Calculated properties

Within DFT-r2SCAN, LuThAsTe2 (space group Cmcm) is found to have a volume of 29.9 Å^3/atom. Within DFT-r2SCAN, orthorhombic SnZnP<sub>14</sub> (space group Pnma) is found to have a volume of 21.2 Å^3/atom. triclinic AlGa<sub>7</sub>Be<sub>3</sub>I<sub>16</sub> (space group P1) was studied in r²SCAN+rVV10, where its volume equals 35.4 Å^3/atom. DyVO4 (space group I41/amd) was studied in DFT-PBEsol, where its volume equals 13.1 Å^3/atom. As measured, DyVO4 (I41/amd) has a volume of 13.42 Å³/atom (diffraction). Within r²SCAN+rVV10, rock-salt ScP (space group Fm-3m) is found to have a volume of 18.7 Å^3/atom. When ScP (Fm-3m) is measured, the volume is 18.74 Å³/atom (diffraction). Within DFT-r2SCAN, CaTh2Cu3Si3 (space group P-6m2) is found to have a volume of 20.1 Å^3/atom. Within DFT-r2SCAN, rhombohedral TlMg (space group R-3m) is found to have a volume of 24.7 Å^3/atom. In experiments on TlMg (Pm-3m), the volume is 23.88 Å³/atom (diffraction). Within r²SCAN+rVV10, trigonal Bi<sub>2</sub>Mg<sub>2</sub>Ca (space group P-3m1) is found to have a volume of 29.7 Å^3/atom. Experimentally, it has a volume of 29.76 Å³/atom (diffraction). trigonal AlLiK<sub>2</sub>Cl<sub>6</sub> (space group P-3m1) was studied in r²SCAN+rVV10, where its volume equals 23.5 Å^3/atom. Within r²SCAN+rVV10, tetragonal Ac<sub>2</sub>O<sub>2</sub>Te (space group I4/mmm) is found to have a volume of 24.3 Å^3/atom. ThRhSb (space group F-43m) was studied in r²SCAN+rVV10, where its volume equals 24.8 Å^3/atom. RbK3S4 (space group P-3m1) was studied in r²SCAN+rVV10, where its volume equals 30.4 Å^3/atom.